InN in F-43m; PBEsol; bulk modulus: 135 GPa; vs measured: InN (wurtzite, P63mc): bulk modulus = 144 GPa (X-ray diffraction)
ZnFrAs in P-6m2; PET-MAD-S 1.6 (machine-learned potential); volume: 32.2 Å³/atom
FeReAu2Ga4 in Pmm2, 1 + 1 superlattice; HSE06; net moment: 0.33 μB/atom
Ni2Co2Ir in P4/n, m/n superlattice, m = 2, n = 2; PBEsol+DMFT; theoretical band gap: 0.00 eV
SnGaAu2Ba2 in P2_1/c, m/n superlattice, m = 2, n = 2; HISS; volume: 27.5 Å³/atom
Ti3Ta3Ge2 in R32, m/n superlattice, m = 1, n = 1; HSE06; theoretical band gap: 0.00 eV
NaAgCdS2 in P3m1; r2SCAN; mean electron mass: 0.15 m_e
Rh2MnY2 in Immm; PBEsol; density of states within about 0.4 eV of the Fermi level: 0.830 states/eV per atom; spin polarisation near the Fermi level: -23.32 %; largest spin moment on one atom: 3.398 μB
NbAlO4 in Fd-3m; MS2 (remark: doubtful: it includes the strain energy of another functional's geometry); energy of formation: -2.67 eV/atom
cassiterite (SnO2); B3PW91; theoretical band gap: 3.11 eV; vs measured: band gap = 3.6 eV (bulk)
RhCaO in P4_2/mmc; SevenNet-l3i5 (machine-learned potential); volume: 16.8 Å³/atom
B19 IrW; r2SCAN; lattice constant a: 4.465 Å; lattice constant b: 2.771 Å; lattice constant c: 4.834 Å; density: 20.88 g/cm³; mean distance to the nearest neighbour: 2.725 Å; mean distance from Ir to its 12 nearest neighbours: 2.768 Å; vs measured: a = 4.452, b = 2.76, c = 4.811 Å (diffraction, on the paper's own axes)
wurtzite GaN in P63mc; DD-RSH-CAM; theoretical band gap: 3.65 eV; vs measured: band gap = 3.5 eV (wurtzite)
Al2Te3 in I41md; vdW-DF2; mean electron mass: 0.39 m_e
tetragonal LaC2; PET-OMat-S (machine-learned potential); energy of formation: -0.24 eV/atom; vs measured: formation enthalpy = -17 kcal/mol (298 K)
Mo2NbZrSi2 in Pmn2_1; LDA (remark: doubtful: it includes the strain energy of another functional's geometry); energy of formation: -0.64 eV/atom